Computed values

With r²SCAN, we obtain for platinum(II) sulfide (P42/m) a bulk modulus B of 159 GPa.
With r²SCAN, we obtain for Sr2YNbO6 (P21/c) a bulk modulus B of 147 GPa.
Calculations on YNb2O6 (C2/m) with r2SCAN+rVV10 yield a bulk modulus B of 136 GPa.
Calculations on Rb2Te3O7 (P-1) with r²SCAN yield a bulk modulus B of 21 GPa.
Calculations on Nd3PS3 (R3c) (no spin) with r²SCAN yield a bulk modulus B of 79 GPa.
With r2SCAN+U, we obtain for Lu2CuO4 (I4/mmm) a bulk modulus B of 171 GPa.
Calculations on B2 YIr with r²SCAN yield a bulk modulus B of 137 GPa.
With r²SCAN, we obtain for Ag2BiO3 (Pnn2) a bulk modulus B of 108 GPa.
With r²SCAN, we obtain for bridgmanite (MgSiO3) (Pnma) a bulk modulus B of 257 GPa. Measurements on it find a bulk modulus of 253 GPa (orthorhombic perovskite (Pbnm), 300 K, Brillouin light scattering).
Calculations on Y2SiSe (Cmcm) with r²SCAN yield a bulk modulus B of 84 GPa.
With r2SCAN+rVV10, we obtain for BaSF (C2/m) a bulk modulus B of 51 GPa.
Calculations on Ba2LaO3 (Immm) with r²SCAN yield a bulk modulus B of 88 GPa.